{"compound": "CeCuAl", "space_group": "P-62m", "method": "PBEsol+SOC", "total magnetic moment per atom [μ_B/atom]": 0.14}
{"compound": "BaAg2GaGe", "space_group": "P4/nmm", "system": "(100) surface, 9.1 Å film", "method": "HSE", "average DOS within approximately ±0.2 eV of the Fermi level [states/eV per atom]": 0.496}
{"compound": "Sc3SiSe2", "space_group": "No. 15", "system": "neutral V_{Sc} center (site 1 of 2), 36-atom supercell", "method": "r2SCAN+D3(BJ)-ATM", "average DOS within approximately ±0.4 eV of the Fermi level [states/eV per atom]": 0.238}
{"compound": "VRh3", "space_group": "No. 194", "system": "neutral Vac_{Rh} center, 24-atom supercell", "method": "r2SCAN+SOC", "average DOS within approximately ±0.4 eV of the Fermi level [states/eV per atom]": 0.815}
{"compound": "ordered PtS0.75Se1.25", "space_group": "No. 8", "system": "freestanding sheet, N = 2 layers", "method": "r2SCAN+D3(BJ)-ATM", "cleaving energy [J m⁻²]": 0.34}
{"compound": "Sc5SnSe4", "space_group": "I4/m", "method": "PET-OMAD-S (machine-learned potential)", "mean atomic volume [Å^3/atom]": 20.7}
{"compound": "LaRhGa", "space_group": "No. 129", "method": "r2SCAN+D3(BJ)+SOC", "formation enthalpy [eV/atom]": -0.83}
{"compound": "La2Ni2GeAs", "space_group": "No. 187", "method": "rev-vdW-DF2", "average DOS within approximately ±0.4 eV of the Fermi level [states/eV per atom]": 0.730}
{"compound": "ordered PbSnS1.5Te0.5", "space_group": "No. 2", "system": "neutral S_{Pb} center, 32-atom cell, μi = μi(pure element)", "method": "BEEF-vdW", "remark": "doubtful: it includes the strain energy of another functional's geometry", "formation energy E_f [eV]": 1.86}
{"compound": "MnFe", "space_group": "No. 187", "system": "Mo_{Fe} center, 1 of 18 replaced", "method": "AM05", "average DOS within approximately ±0.4 eV of the Fermi level [states/eV per atom]": 1.230}
{"compound": "Mg5Zn4", "space_group": "No. 139", "system": "Ga_{Zn} center, 1 of 12 replaced", "method": "BEEF-vdW", "average DOS within approximately ±0.4 eV of the Fermi level [states/eV per atom]": 0.348}
{"compound": "BaAg2 (11-20) surface", "space_group": "No. 191", "system": "d_slab = 7.2 Å", "method": "optB88-vdW", "remark": "doubtful: it includes the strain energy of another functional's geometry", "surface energy γ [J m⁻²]": 0.72}
{"compound": "PdPS", "space_group": "No. 198", "method": "HSE", "average DOS within approximately ±0.4 eV of the Fermi level [states/eV per atom]": 0.351}
{"compound": "Sc4In3N7", "space_group": "No. 146", "system": "O_{N} center (site 2 of 3), 1 of 14 replaced", "method": "optB88-vdW", "remark": "doubtful: it includes the strain energy of another functional's geometry", "substitution energy E_sub [eV]": -2.20}
{"compound": "V5Al2", "space_group": "C2/m", "method": "PET-OMat-S (machine-learned potential)", "formation enthalpy [eV/atom]": -0.16}
{"compound": "Hf5Pt3", "space_group": "No. 140", "method": "mBEEF", "average DOS within approximately ±0.4 eV of the Fermi level [states/eV per atom]": 1.004}
{"compound": "GaAlNAs", "space_group": "No. 17", "system": "neutral V_{Ga} center, 32-atom cell, μi = μi(pure element)", "method": "GGA-PBEsol", "formation energy E_f [eV]": 0.86}
{"compound": "CsNiF3", "space_group": "No. 160", "method": "DD-r2SCANH", "calculated maximum gap around the Fermi energy [eV]": 9.431, "calculated HOMO-LUMO gap [eV]": 9.431, "maximum site-projected spin moment [μB]": 1.830, "lab value": "CsNiF3 (P63/mmc): ordered moment = 2.26 μB (for Ni, neutron diffraction)"}
{"compound": "Mg3Ga", "space_group": "P-6m2", "system": "(11-20) surface, 4.8 Å film", "method": "r²SCAN", "nearest-neighbor distance averaged over all atoms [Å]": 2.851, "distance between the top and bottom atomic planes of the slab [Å]": 3.107, "smallest interatomic separation [Å]": 2.757}
{"compound": "ZrVCu2Ge4", "space_group": "No. 99", "system": "Al_{Ge} center (next to 4 Cu and 4 V), 1 of 16 replaced", "method": "HSE", "substitution energy E_sub [eV]": -0.20}
{"compound": "ordered Sn0.8Ge0.2Se (100) surface", "space_group": "No. 79", "system": "d_slab = 13.9 Å", "method": "r²SCAN", "surface energy γ [J m⁻²]": 0.17}
{"compound": "Nb2TaMo3W3", "space_group": "No. 8", "method": "r2SCAN-L", "average DOS within approximately ±0.4 eV of the Fermi level [states/eV per atom]": 0.502}
{"compound": "ordered In2Al1.5Ga0.5NAs3", "space_group": "No. 8", "method": "PET-OMat-S (machine-learned potential)", "aggregate shear-wave velocity VS [km/s]": 2.662, "Debye temperature ΘD from the average sound velocity [K]": 312.6}
{"compound": "BaSr3Sb2O (100) surface", "space_group": "No. 107", "system": "d_slab = 9.9 Å", "method": "HISS", "calculated minimum direct band gap [eV]": 0.730}